Calculated properties

Within DFT-r2SCAN, BaScGeF (space group P4/nmm, no. 129) (biaxially strained by +2% in the (110) plane) (remark: without LO-TO splitting) is found to have a highest phonon wavenumber at q = 0 (without LO–TO splitting) of 256 1/cm. NbV2Zn3 (space group C2/m) was studied in DFT-HSE06, where its average DOS within approximately ±0.2 eV of the Fermi level equals 0.457 states/eV per atom. RbBrF2 (space group R-3m, no. 166) (biaxially strained by -2.25% in the (0001) plane) was studied in r2SCAN+D3(BJ) (remark: without LO-TO splitting), where its highest phonon wavenumber at q = 0 (without LO–TO splitting) equals 461 1/cm. ScInN2 (space group P-4m2) (+1.5% uniaxial strain along [001]) was studied in DFT-r2SCAN, where its volume equals 15.1 Å³ per atom. Within DD-r2SCANH, Cs6OPo2 (space group P-3m1) is found to have a calculated Eg of 3.03 eV. Within DFT-PBEsol, GaAl2P2As (space group I-4m2, no. 119) is found to have a calculated minimum direct band gap of 1.607 eV. Zr4PdAg3 (space group P4/mmm) was studied in DFT-PBEsol (remark: without LO-TO splitting), where its highest phonon wavenumber at q = 0 (without LO–TO splitting) equals 180 1/cm. NaSr2SbO (space group P4/mmm, no. 123) was studied in DFT-HSE06, where its volume equals 24.7 Å³ per atom. Within DFT-PBEsol, FeNiAl2 (space group P4/mmm, no. 123) is found to have a formation enthalpy of -0.54 eV atom⁻¹. Measurements on AlFe0.5Ni0.5 (alloy, Pm-3m) find a formation enthalpy of -89 kJ/mol (high-temperature direct synthesis calorimetry). Within DFT-HSE06, La2Ni3Ge (space group P-6m2, no. 187) (biaxially strained by -1% in the (0001) plane) (remark: without LO-TO splitting) is found to have a highest phonon wavenumber at q = 0 (without LO–TO splitting) of 240 1/cm. HgAlPSe (space group R3m) was studied in WC, where its formation enthalpy equals -0.39 eV atom⁻¹. Cd3Sn3Se2Te4 (space group C2/m, no. 12) was studied in DFT-r2SCAN, where its density equals 6.588 g/cm^3, its mean distance to the closest neighbouring atom equals 2.979 Å, its unit-cell parameter a equals 18.77 Å, its unit-cell parameter b equals 4.345 Å, its c equals 8.639 Å and its angle β between the conventional lattice vectors a and c equals 102.9 degrees. ScGa2N3 (space group Imm2, no. 44) was studied in DFT-PBEsol, where its effective mass of electrons equals 0.30 m_e. NaLiS2 (space group P-6m2, no. 187) was studied in DFT-PBEsol, where its formation enthalpy equals -0.81 eV atom⁻¹. Within HSE12s, fluorite-type platinum dialuminide (space group Fm-3m, no. 225) is found to have a lowest q = 0 optical phonon frequency ν_opt (minus sign if imaginary) of 235.1 1/cm. Within DFT-HSE06, RuLiZn2 (space group P4/mmm, no. 123) is found to have a calculated Eg of 0.00 eV. Within MACE-MPA-0 (machine-learned potential), LaCo3Pd2 (space group Cmmm) (-3% uniaxial strain along [010]) is found to have a volume of 16.5 Å³ per atom. Within DFT-HSE06, Rb2LaBiTe3S (space group Pm, no. 6) (remark: doubtful) is found to have a hole effective mass (harmonic mean over directions) of 0.930 m_e. Within GFN1-xTB (tight binding), AlB3P2As2 (space group P3m1) (+1% biaxial strain in the (0001) plane) (remark: doubtful: the gap is so narrow that the bands may be crossed or inverted) is found to have a calculated Eg of 0.12 eV. BaHBrCl (space group Pm, no. 6) (1 GPa) was studied in optB88-vdW, where its volume equals 26.7 Å³ per atom. Within MS-PBEl, Au5Cu (space group P4/mmm, no. 123) is found to have a formation enthalpy of -0.03 eV atom⁻¹. HfMoSn (space group I4/mmm, no. 139) was studied in PET-MAD-S 1.6 (machine-learned potential) (remark: doubtful: the cell is unstable against strain in DFT), where its elastic tensor component C44 equals 50.96 GPa and its Poisson's ratio (Hill) equals 0.380. HfCo3 (space group Pm-3m, no. 221) was studied in SCAN, where its total magnetic moment per atom equals 0.73 μ_B/atom. In the lab, HfCo3 (C15, Fd-3m) shows a saturation moment per atom of 0.09 μB. Within PET-OMat-S+D3(BJ) (machine-learned potential), HgCdSe2 (space group Cm) is found to have a volume of 29.1 Å³ per atom. Within DFT (LDA), KSnSeS2 (space group P1, no. 1) is found to have a volume of 26.8 Å³ per atom. Within rev-vdW-DF2, LiIrS2 (space group P-3m1, no. 164) is found to have a bulk modulus B0 of 79 GPa. Within GFN1-xTB (tight binding), Ga2Al2BP5 (space group R3m, no. 160) is found to have an elastic tensor component C44 of 36.88 GPa, a Poisson's ratio (Hill) of 0.289, a Vickers hardness (empirical model) of 5.978 GPa, an aggregate compressional wave velocity VP of 6.688 km/s, an isotropic aggregate VS of 3.641 km/s and a Debye temperature (elastic) of 445.7 K. Zn2Y2Cu2As3P (space group Cm) was studied in PET-MAD-S 1.6 (machine-learned potential), where its G_VRH equals 36.27 GPa, its isotropic Young's modulus in the Voigt–Reuss–Hill (VRH) scheme equals 94.88 GPa, its Poisson's ratio (Hill) equals 0.308, its aggregate compressional wave velocity VP equals 4.652 km/s, its isotropic aggregate VS equals 2.450 km/s and its Debye temperature (elastic) equals 305.6 K. Within vdW-DF3-opt1, Ba2ScAgO4 (space group P4/mmm, no. 123) (remark: without LO-TO splitting) is found to have a highest phonon wavenumber at q = 0 (without LO–TO splitting) of 613 1/cm. Within DFT-r2SCAN, Sr2In2PAs (space group P-6m2, no. 187) (using the Sr2Au2PAs cell parameters) is found to have a lowest q = 0 optical phonon frequency ν_opt (minus sign if imaginary) of -85.10 1/cm. CdTe (cadmium telluride) (space group R3m, no. 160) was studied in DFT-r2SCAN, where its lowest q = 0 optical phonon frequency ν_opt (minus sign if imaginary) equals 18.62 1/cm. Within DFT (LDA), Ag2SnTe3 (space group Cmc2_1, no. 36) is found to have a formation enthalpy of -0.04 eV atom⁻¹.